Simulation summary

Formula	Space group	System	Method	Remark	Result	measured
orthorhombic Ga2Sb4N3As3	Pmm2, orthorhombic	-	DFT-PBEsol	-	mean atomic volume 19.6 Å³ per atom	-
1T-Li2NiO2	-	-	PBEsol+U+SOC	-	magnetic moment per atom 0.40 Bohr magnetons per atom	-
monoclinic Li2ZnSiS2Te2	C2, monoclinic	-	PET-OMat-S (machine-learned potential)	-	formation energy from the elements -0.75 eV per atom	-
Pb2LaTaO6	R-3	-	hybrid DFT (HSE06)	-	computed minimum direct band gap 3.940 eV	-
Cd3TiRh4	P4/mmm	-	hybrid DFT (HSE06)	-	min. optical phonon freq. at Γ (imag. as negative) 68.50 1/cm	-
monoclinic RuAsSe	P2_1/c, monoclinic	-	r2SCAN+D3(BJ)-ATM	doubtful: it includes the strain energy of another functional's geometry	formation energy from the elements -0.51 eV per atom	-
tetragonal ordered MgTe0.5S0.5	P-4m2, tetragonal	-	vdW-DF3-opt2	-	energy relative to the composition-weighted average of MgTe and MgS in their F-43m forms 49.59 meV per atom	-
marcasite-type ruthenium diarsenide	Pnnm, orthorhombic	uniaxial strain ε = +1% along [001]	PBEsol+DMFT	-	max. long-lived d moment (PM state) 0.018 μ_B; largest instantaneous d-electron local moment 1.425 μ_B	-
orthorhombic ordered K0.75Na0.25CN	Fmm2, orthorhombic	-	DFT (LDA)	-	mean atomic volume 18.7 Å³ per atom	-
cubic BaAg4La	F-43m, cubic	-	LAK	-	formation energy from the elements -0.08 eV per atom	-
Y2CuIn	Fm-3m	-	HISS	-	computed VBM–CBM gap 0.00 eV	-
trigonal Ba2SF2	P-3m1, trigonal	-	DFT (r2SCAN)	-	mean atomic volume 24.9 Å³ per atom	-
monoclinic Ga2SnTe4	C2/m, monoclinic	-	AM05	doubtful: it includes the strain energy of another functional's geometry	formation energy from the elements -0.18 eV per atom	-
spinel MgV2O4	Fd-3m	+1% biaxial strain in the (001) plane	DFT (r2SCAN)	not the ground state; doubtful: the result may have an error that comes from the set-up or the analysis	min. optical phonon freq. at Γ (imag. as negative) -1410 1/cm	-
monoclinic tungstic oxide	P2_1/c, monoclinic	uniaxial strain ε = +2% along [010]	DFT-PBEsol	-	mean atomic volume 13.8 Å³ per atom	unstrained WO3 (P21/c): volume = 13.22 Å³/atom (diffraction)
MgCdTe2	R3m	-3% uniaxial strain along [0001]	hybrid DFT (HSE06)	-	computed VBM–CBM gap 2.08 eV	-
Hf2TaZr3N6	R32	-	SevenNet-l3i5 (machine-learned potential)	-	VRH shear modulus G 133.0 GPa; aggregate Young's modulus Y (VRH) 343.6 GPa; C11 445.3 GPa; C12 181.9 GPa; C13 179.6 GPa; C33 504.2 GPa	-
orthorhombic HfZrCN	Pmm2, orthorhombic	-	r2SCAN-L	-	formation energy from the elements -1.36 eV per atom	-
hexagonal V3Pd4	P6/mmm, hexagonal	-	DFT (r2SCAN)	-	cell parameter a 4.802 Å; unit cell dimension c 4.931 Å; volumetric mass density 9.754 g/cm3; avg. NN distance rNN 2.511 Å	-
MgV2S6	C2/m	-	DFT-PBEsol	-	directionally averaged hole effective mass (harmonic mean) 1.005 mₑ; VRH shear modulus G 15.60 GPa; aggregate Young's modulus Y (VRH) 40.02 GPa; highest zone-center phonon frequency of the computed cell 536.1 1/cm; Poisson's ratio (Voigt–Reuss–Hill average) 0.283; polycrystalline longitudinal sound velocity 4.407 km s⁻¹	-
tetragonal HfSc3Ga4Sb4	I4mm, tetragonal	-	DFT-PBEsol	-	mean atomic volume 21.2 Å³ per atom	-
tetragonal MgPd5As	P4/mmm, tetragonal	-	DFT (LDA)	doubtful: it includes the strain energy of another functional's geometry	formation energy from the elements -0.50 eV per atom	-
hexagonal yttrium disilicide	P6/mmm, hexagonal	-	r2SCAN+rVV10	-	mean atomic volume 19.0 Å³ per atom	volume = 17.71 Å³/atom (diffraction)
orthorhombic GeZr2TiO8	Cmm2, orthorhombic	-	DFT-PBEsol	without LO-TO splitting	highest-frequency Γ mode without LO–TO splitting 785 1/cm	-
VTa2Mo	P4/mmm	-	PET-MAD-S 1.6 (machine-learned potential)	-	K0 164 GPa	-
trigonal GaSnSe3	P-31m, trigonal	-	DFT (LDA)	without LO-TO splitting	highest-frequency Γ mode without LO–TO splitting 235 1/cm	-
cubic Cs2LiAlCl6	Fm-3m, cubic	-	DFT (r2SCAN)	without LO-TO splitting	highest-frequency Γ mode without LO–TO splitting 329 1/cm	-
tetragonal KAlTe2	I-42d, tetragonal	-	r2SCAN+rVV10	-	computed VBM–CBM gap 2.66 eV	-
Ti2RhPtZn2	P-6m2	-	rev-vdW-DF2	-	computed VBM–CBM gap 0.00 eV	-
rhombohedral Sb	R-3m	+3% biaxial strain in the (10-10) plane	DFT-PBEsol	-	mean atomic volume 30.9 Å³ per atom	unstrained Sb (R-3m): volume = 30.14 Å³/atom (diffraction)
orthorhombic Au3SnBi2	Fmmm, orthorhombic	-	r2SCAN+SOC	-	mean atomic volume 24.7 Å³ per atom	-
tetragonal PbNb2GaSb2	P-4m2, tetragonal	-	DFT (r2SCAN)	-	formation energy from the elements -0.15 eV per atom	-